DFT results

crystal	space group	case	method	remark	result	measured
orthorhombic Ti2HfO3N2	No. 63	-	r²SCAN	-	magnetic moment per atom 0.0 μ_B/atom	-
monoclinic K2TeI2Cl4	No. 12	-	r²SCAN+rVV10	without LO-TO splitting	maximum zone-center phonon frequency (no LO-TO splitting) 264 cm-1	-
monoclinic NiLaC2	No. 9	-	GGA-PBEsol	-	minimum eigenvalue of the electron-phonon resistivity tensor ρe-ph at 300 K 65.99 μΩ cm; ratio of the largest to the smallest principal resistivity 2.37; phonon-limited electrical resistivity at 77 K from the Ziman formula 9.24 μΩ cm; phonon-limited temperature coefficient of resistivity α (300 K) 0.426 % per K; Drude scattering time τ at 300 K 11.1 fs; plasma frequency (PBEsol) 2.08 eV	-
hexagonal ordered W0.5Mo0.5SeS	No. 187	-	HSE06 with spin-orbit coupling where it matters, averaged at 300 K	-	average effective mass of holes with the HSE06 hybrid functional 0.61 m_0	-
tetragonal Ni4GdB4	No. 86	-	a learned potential, quasi-harmonic to first order, on a structure that the potential relaxed and DFT didn't	-	MLIP-predicted CLTE at T = 300 K, averaged over the three axes 8.2 10⁻⁶/K; linear thermal expansivity α averaged over 300–1000 K with a machine-learned force field 9.5 10⁻⁶/K; Grüneisen parameter γ at 300 K (MLIP) 1.51; αV KT (300 K, ML potential) 4.66 MPa/K; αa(300 K) from a machine-learned interatomic potential 7.0 10⁻⁶/K; αb (300 K, MLIP) 7.0 10⁻⁶/K	-
triclinic Al2BaTeI6	No. 1	-	r²SCAN+rVV10	-	average volume per atom 42 Å³ per atom	-
rhombohedral PbTlF3	No. 161	-	HSE06, of the electrons alone, at long wavelengths	-	optical anisotropy Δn 0.061; RI 1.756	-
LuRh3Be2	P6/mmm	-	r²SCAN	-	average volume per atom 14 Å³ per atom	-
YbAgAs	P-62m	-	r²SCAN	-	calculated energy band gap 0.0 eV	-
monoclinic BiLaOS2	-	start: r²SCAN	GW (G0W0 from r²SCAN)	-	calculated energy band gap 1.4 eV	BiLaOS2 (tetragonal layered, CeOBiS2 type, P4/nmm): band gap 1.0 eV (powder, diffuse reflectance)
cubic TaNa7As4	No. 215	-	r²SCAN	-	electronic contribution to the dielectric constant 5.69	-
Ca2Pb5Sb	P4/mmm	-	r²SCAN	-	α_sol (flat surface) 20 %; −Re(ε)/Im(ε) at a wavelength of 532 nm 1.82; reflectance R at λ = 532 nm 81 %; T_vis (daylight, 10 nm thick film) 23 %; difference in reflectivity between polarization directions at a wavelength of 532 nm 4 points; second-highest principal plasma energy divided by the highest 0.66	-
tetragonal TlHg5CaF	No. 129	-	r²SCAN+rVV10	-	maximum directional plasma frequency ωp,max 5.63 eV; ħω_p,max − ħω_p,min 4.71 eV	-
lithium niobate-type TiMgO3	-	temperature: 300	GGA-PBEsol	-	maximum directional κ_lat at T = 300 K from the phonon BTE with PBEsol force constants 11.39 W/(m·K); smallest principal value of the PBEsol BTE lattice thermal conductivity tensor at 300 K 10.92 W/(m·K); lattice thermal conductivity anisotropy κ_max/κ_min at 300 K (PBEsol, BTE) 1.04; PBEsol-BTE mean phonon thermal conductivity at 300 K neglecting phonon-isotope scattering 11.36 W/(m·K); PBEsol-BTE average phonon linewidth normalized by frequency at 300 K 1.5 %; coherence fraction κC/κL at 300 K (PBEsol, BTE) 5 %	-
tetragonal MgF2	No. 137	-	r²SCAN	-	magnetic moment per atom 0.0 μ_B/atom	-
orthorhombic Ta2Hg2O7	No. 74	-	r²SCAN	-	average volume per atom 13 Å³ per atom	-
Cs2GeTeS2	C2/m	-	r²SCAN+rVV10	-	mass density 3.99 g/cc; energy above the lowest-energy combination of other phases 10 meV/atom; cohesive energy 3.42 eV/atom	-
La3URu3	R3c	-	r²SCAN, from the Fermi surface	-	mean intraband plasma frequency 1.62 eV	-
tetragonal Sr2As	No. 139	-	r²SCAN	-	spectral width of the hyperbolic region 0.25 eV; chroma 10; lightness index L* 60; a* 0.00; CIELAB yellow-blue coordinate b* -10; α_sol (flat surface) 72 %	-
orthorhombic Hg2K	No. 74	-	GGA-PBEsol	-	superconducting coherence length in the clean limit 279 nm; λep⟨(ħω)²⟩ 23 meV²; Fermi-surface variation of the superconducting energy gap Δ 82 %; defect-free London length λL 60 nm; Allen–Dynes logarithmic average frequency 4.1 meV	-
monoclinic TlZnMoO5H	No. 12	-	r²SCAN+rVV10	-	mass density 5.02 g/cc; energy above the lowest-energy combination of other phases 60 meV/atom; cohesive energy 4.60 eV/atom	-
zircon-type LuPO4	I41/amd	-	r²SCAN	-	elastic bulk modulus 163 GPa; modulus of rigidity (G) 76 GPa; Young's modulus 196 GPa	bulk modulus 169.3 GPa (Hill average of elastic constants measured by Brillouin scattering), shear modulus 73.3 GPa (Hill average of elastic constants measured by Brillouin scattering), Young's modulus 192.1 GPa (Hill average of elastic constants measured by Brillouin scattering)
trigonal TiS2	No. 164	gap: HSE06, wavelength: 589, thickness: 500	r²SCAN	-	calculated Kane parameter Ep for the transition across the lowest direct bandgap 2.01 eV	-
MgIn2Se4	Imma	-	r²SCAN+rVV10	without LO-TO splitting	maximum zone-center phonon frequency (no LO-TO splitting) 298 cm-1	-
ZnFe6O7	C2	-	r²SCAN+U	-	calculated energy band gap 1.5 eV	-
orthorhombic LiHSe	No. 40	-	r²SCAN	-	electron density-of-states effective mass 0.47 m_0; electron effective mass in the lightest direction 0.39 m_0; m*e along the heaviest axis 0.72 m_0; CB to CB+1 separation ΔE at the CBM k-point 0.35 eV; valence-band DOS effective mass 1.06 m_0; hole effective mass in the lightest direction 0.46 m_0	-
rhombohedral AlNaS2	No. 166	-	HSE	-	calculated energy band gap 3.6 eV	-
rhombohedral Ru2CrTiAs2	No. 160	-	r²SCAN	-	calculated energy band gap 0.2 eV	-
hexagonal PtMgSi	No. 189	-	a learned potential, which relaxed it where DFT didn't	-	MLIP equilibrium volume V0 15.52 Å³ per atom; MLIP formation energy of the MLIP-relaxed structure -0.605 eV/atom; MLIP E_hull (MLIP-relaxed structure) 96 meV/atom	-
Cu3Au-type InMg3	-	-	linear response in PBEsol	-	electron-phonon mass enhancement parameter λ 0.37	-
hexagonal CdZr2C	No. 194	-	r²SCAN	-	r2SCAN resistivity of a square wire of width 8 nm at 300 K 29.8 μΩ cm	-
PbFCl-type CaHCl	No. 129	-	HSE	-	magnetic moment per atom 0.0 μ_B/atom	-